DFT results

olivine-type lithium nickel phosphate was studied in r²SCAN+rVV10, where its maximum atomic magnetic moment μ_max equals 1.67 μB, its Js equals 0.00 T and its magnetic energy difference ΔE = E_other − EFM (lowest-energy other order) equals -14 meV per magnetic atom. As measured, it has an ordered moment of 2.2 μB (olivine, for Ni).

Within r²SCAN, Zn15MoO16 in Cm is found to have a maximum atomic magnetic moment μ_max of 1.28 μB, a Js of 0.00 T, a magnitude of the spin polarisation P at the Fermi energy of 0.00 % and a magnetic energy difference ΔE = E_other − EFM (lowest-energy other order) of -15 meV per magnetic atom.

Within r²SCAN, CoPdSi in P4/nmm (remark: the magnetic order is undecided) is found to have a maximum atomic magnetic moment μ_max of 0.34 μB, a Js of 0.09 T, a magnitude of the spin polarisation P at the Fermi energy of 40 % and a magnetic energy difference ΔE = E_other − EFM (lowest-energy other order) of 0.0 meV per magnetic atom.

Ba₃SnN in P4/mmm was studied in r²SCAN (remark: the magnetic order is undecided), where its maximum atomic magnetic moment μ_max equals 0.34 μB, its Js equals 0.06 T, its magnitude of the spin polarisation P at the Fermi energy equals 69 % and its magnetic energy difference ΔE = E_other − EFM (lowest-energy other order) equals 0.0 meV per magnetic atom.